We ran GGA-PBEsol on In5P3Sb2 [Imm2] and found that its shear modulus (Hill average) is 26.50 GPa, its Young's modulus (Hill average) is 68.44 GPa, its Poisson's ratio (Hill average) is 0.291, its Vickers hardness (empirical estimate) is 4.001 GPa, its longitudinal speed of sound in a polycrystal is 4.136 km/s and its transverse speed of sound in a polycrystal is 2.244 km/s.
We ran EAM (force field) on Fe4Pt4Ni3Pd [P1] and found that its shear modulus (Hill average) is 49.31 GPa, its Young's modulus (Hill average) is 136.2 GPa, its highest zone-centre vibration of the computed cell is 268.9 cm⁻¹, its energy of mixing from FePtNi and FePtPd in the Cm structure is 2.028 meV/atom, its Poisson's ratio (Hill average) is 0.381 and its longitudinal speed of sound in a polycrystal is 4.231 km/s.
When TiSiC2 [R3m, rhombohedral] is calculated with PET-MAD-S 1.6 (machine-learned potential), the shear modulus (Hill average) is 98.15 GPa, the Young's modulus (Hill average) is 249.4 GPa, the elastic constant C11 is 360.6 GPa, the elastic constant C12 is 94.20 GPa, the elastic constant C13 is 91.19 GPa and the elastic constant C33 is 357.1 GPa.
We ran PET-OMat-S (machine-learned potential) on Cd2V2O7 [C2/m] and found that its shear modulus (Hill average) is 24.60 GPa, its Young's modulus (Hill average) is 67.00 GPa, its Poisson's ratio (Hill average) is 0.362, its longitudinal speed of sound in a polycrystal is 5.051 km/s, its transverse speed of sound in a polycrystal is 2.352 km/s and its elastic Debye temperature is 320.5 K.
We ran SevenNet-0+D3(BJ) (machine-learned potential) on CdHg5Se3S3 [Pm, monoclinic] and found that its shear modulus (Hill average) is 7.39 GPa, its Young's modulus (Hill average) is 21.16 GPa, its highest zone-centre vibration of the computed cell is 257.9 cm⁻¹ and its energy of mixing from CdHg5S6 and CdHg5Se6 in the Pm structure is 2.813 meV/atom.
We ran PET-OMat-S (machine-learned potential) on Li4NI [R-3m, rhombohedral] and found that its shear modulus (Hill average) is 34.73 GPa, its Young's modulus (Hill average) is 78.04 GPa, its elastic constant C11 is 74.30 GPa, its elastic constant C12 is 32.00 GPa, its elastic constant C13 is -6.92 GPa and its elastic constant C33 is 126.5 GPa.
We ran PET-OMat-S (machine-learned potential) on GaAlPN [I2_12_12_1, orthorhombic] and found that its shear modulus (Hill average) is 68.14 GPa, its Young's modulus (Hill average) is 170.8 GPa, its highest zone-centre vibration of the computed cell is 613.1 cm⁻¹ and its energy of mixing from GaAlP2 and GaAlN2 in the P-4m2 structure is 147.1 meV/atom.
When MnCoFe4O8 [F-43m, cubic] is calculated with SevenNet-0 (machine-learned potential), the shear modulus (Hill average) is 40.38 GPa, the Young's modulus (Hill average) is 106.1 GPa, the highest zone-centre vibration of the computed cell is 579.0 cm⁻¹, the energy of mixing from CoFe2O4 and MnFe2O4 in the Fd-3m structure is 0.045 meV/atom, the Poisson's ratio (Hill average) is 0.314 and the longitudinal speed of sound in a polycrystal is 5.545 km/s.
We ran r2SCAN meta-GGA on SnGeS3Se [C2/m, monoclinic] and found that its shear modulus (Hill average) is 31.13 GPa, its Young's modulus (Hill average) is 77.12 GPa, its energy of mixing from Sn2S3Se and Ge2S3Se in the R-3m structure is 11.77 meV/atom, its Poisson's ratio (Hill average) is 0.239, its longitudinal speed of sound in a polycrystal is 4.491 km/s and its transverse speed of sound in a polycrystal is 2.631 km/s.
When InGaAl2N4 [Pm, monoclinic] is calculated with PET-OMAD-S (machine-learned potential), the shear modulus (Hill average) is 91.06 GPa, the Young's modulus (Hill average) is 232.5 GPa, the energy of mixing from GaAlN2 and InAlN2 in the Pmn21 structure is 19.57 meV/atom, the Poisson's ratio (Hill average) is 0.277, the Vickers hardness (empirical estimate) is 13.75 GPa and the longitudinal speed of sound in a polycrystal is 7.562 km/s.
When InGa5Al4Sb10 [Pm, monoclinic] is calculated with PET-OMAD-S (machine-learned potential), the shear modulus (Hill average) is 26.41 GPa, the Young's modulus (Hill average) is 66.82 GPa, the highest zone-centre vibration of the computed cell is 325.2 cm⁻¹ and the energy of mixing from Ga3Al2Sb5 and In3Al2Sb5 in the Cm structure is 2.975 meV/atom.
When Zn2SeTe [P3m1, trigonal] is calculated with PET-OMAD-S (machine-learned potential), the shear modulus (Hill average) is 24.81 GPa, the Young's modulus (Hill average) is 64.66 GPa, the elastic constant C11 is 90.32 GPa, the elastic constant C12 is 41.38 GPa, the elastic constant C13 is 30.62 GPa and the elastic constant C33 is 107.0 GPa.
We ran PET-OMat-S (machine-learned potential) on GaAlNAs [Pm, monoclinic] and found that its shear modulus (Hill average) is 58.95 GPa, its Young's modulus (Hill average) is 147.7 GPa, its Poisson's ratio (Hill average) is 0.253 and its Vickers hardness (empirical estimate) is 8.902 GPa.
We ran PET-MAD-S 1.6 (machine-learned potential) on Hf5Al2C3 [R-3m, rhombohedral] and found that its shear modulus (Hill average) is 114.8 GPa, its Young's modulus (Hill average) is 271.3 GPa, its elastic constant C11 is 308.3 GPa, its elastic constant C12 is 58.25 GPa, its elastic constant C13 is 79.06 GPa and its elastic constant C33 is 234.7 GPa.
When In2Ga3As5 [C2] is calculated with MACE-MPA-0 (machine-learned potential), the shear modulus (Hill average) is 25.21 GPa, the Young's modulus (Hill average) is 65.77 GPa, the Poisson's ratio (Hill average) is 0.304, the Vickers hardness (empirical estimate) is 3.807 GPa, the longitudinal speed of sound in a polycrystal is 4.160 km/s and the transverse speed of sound in a polycrystal is 2.206 km/s.
When In2AsP [P3m1] is calculated with GGA-PBE, the shear modulus (Hill average) is 26.92 GPa, the Young's modulus (Hill average) is 69.03 GPa, the elastic constant C11 is 91.65 GPa, the elastic constant C12 is 38.44 GPa, the elastic constant C13 is 27.32 GPa and the elastic constant C33 is 106.3 GPa.
When Cd4Se2STe [Pmm2, orthorhombic] is calculated with PET-OMat-S (machine-learned potential), the shear modulus (Hill average) is 15.39 GPa, the Young's modulus (Hill average) is 41.25 GPa, the highest zone-centre vibration of the computed cell is 245.4 cm⁻¹, the energy of mixing from Cd4S3Te and Cd4Se3Te in the Pmm2 structure is 0.407 meV/atom, the Poisson's ratio (Hill average) is 0.341 and the longitudinal speed of sound in a polycrystal is 3.483 km/s.
When NaAlSSe [R3m] is calculated with DFT-LDA, the shear modulus (Hill average) is 39.75 GPa, the Young's modulus (Hill average) is 98.05 GPa, the elastic constant C11 is 135.2 GPa, the elastic constant C12 is 40.54 GPa and the elastic constant C13 is 27.76 GPa.
We ran MACE-MPA-0 (machine-learned potential) on In2Ga2PAs2Sb [Pmm2, orthorhombic] and found that its shear modulus (Hill average) is 25.53 GPa, its Young's modulus (Hill average) is 66.08 GPa, its highest zone-centre vibration of the computed cell is 304.9 cm⁻¹, its energy of mixing from In4PAs2Sb and Ga4PAs2Sb in the Pmm2 structure is 18.11 meV/atom, its Poisson's ratio (Hill average) is 0.294 and its Vickers hardness (empirical estimate) is 3.855 GPa.
We ran MACE-MPA-0 (machine-learned potential) on MgCdZn2O4 [Amm2, orthorhombic] and found that its shear modulus (Hill average) is 26.77 GPa, its Young's modulus (Hill average) is 73.50 GPa, its highest zone-centre vibration of the computed cell is 548.8 cm⁻¹, its energy of mixing from MgZnO2 and CdZnO2 in the Cmmm structure is 16.45 meV/atom, its Poisson's ratio (Hill average) is 0.373 and its longitudinal speed of sound in a polycrystal is 5.197 km/s.
We ran GFN1-xTB (tight binding) on Sn4Si7Ge [Cm] and found that its shear modulus (Hill average) is 27.95 GPa, its Young's modulus (Hill average) is 74.25 GPa, its highest zone-centre vibration of the computed cell is 483.3 cm⁻¹, its energy of mixing from SnSi2 and SnGe2 in the Cm structure is -49.72 meV/atom, its Poisson's ratio (Hill average) is 0.329 and its Vickers hardness (empirical estimate) is 4.220 GPa.
We ran PET-MAD-S 1.6 (machine-learned potential) on B2 AlRu [Pm-3m] and found that its shear modulus (Hill average) is 107.9 GPa, its Young's modulus (Hill average) is 274.4 GPa, its elastic constant C11 is 316.9 GPa, its elastic constant C12 is 141.8 GPa, its elastic constant C44 is 124.0 GPa and its Poisson's ratio (Hill average) is 0.272. In the lab, it shows a shear modulus of 106 GPa (polycrystal, experimental column of Table 8), a Young's modulus of 267 GPa and a Poisson's ratio of 0.28 (polycrystal, experimental column of Table 8).
When MgZn5O6 [Cm, monoclinic] is calculated with GGA-PBE, the shear modulus (Hill average) is 42.39 GPa, the Young's modulus (Hill average) is 114.4 GPa and the Poisson's ratio (Hill average) is 0.349.
We ran r2SCAN meta-GGA on Ga2PSb [Pmc2_1, orthorhombic] and found that its shear modulus (Hill average) is 43.48 GPa, its Young's modulus (Hill average) is 107.3 GPa, its Poisson's ratio (Hill average) is 0.234, its Vickers hardness (empirical estimate) is 6.565 GPa, its longitudinal speed of sound in a polycrystal is 5.001 km/s and its transverse speed of sound in a polycrystal is 2.947 km/s.